1. rock-salt AgCl: r2SCAN+D3(BJ) cell volume per atom 20.8 Å^3/atom [observed: volume = 21.33 Å³/atom (diffraction)]